Calculated properties

DFT (PBEsol) gives hexagonal Pd3V [P63/mmc] a bulk modulus of 215 GPa. As measured, Pd3V (I4/mmm) has a bulk modulus of 180.3 GPa (ultrasonic sound velocities at 10 MHz).
r2SCAN meta-GGA predicts that orthorhombic PbCu2BeSe4 [Ama2] has a DOS within ~0.4 eV of EF of 0.400 states/eV per atom and an energy per atom referenced to the I-42m atomic arrangement of 22.60 meV atom⁻¹.
HSE12 gives GdAsO4 [I41/a] (on the lattice of GdTaO4) (remark: doubtful) a hole conductivity effective mass (directional harmonic mean) of 1.938 mₑ.
OFR2 gives hexagonal Nb3V3Ge2Si [P-62m] (at a pressure of 20 GPa) a total magnetic moment per atom of 0.31 μB per atom.
SevenNet-0 (machine-learned potential) gives orthorhombic Sr2SiS4 [Ama2] a volume per atom of 25.8 Å³/atom.
DFT (PBEsol) gives triclinic NaC9H7O7 [P-1] (uniaxial strain ∥ [001]: -1.5%) a lowest zone-centre optic mode frequency (negative when imaginary) of 54.83 cm-1, an average high-frequency dielectric constant of 2.698 and an isotropically averaged refractive index n(λ → ∞) of 1.642.
GW (G₀W₀@PBE) predicts that KScHfTiO6 [F-43m] has a calculated band gap of 2.37 eV.
r2SCAN meta-GGA predicts that orthorhombic Zn10PdNi [Imm2] has a volume per atom of 13.5 Å³/atom.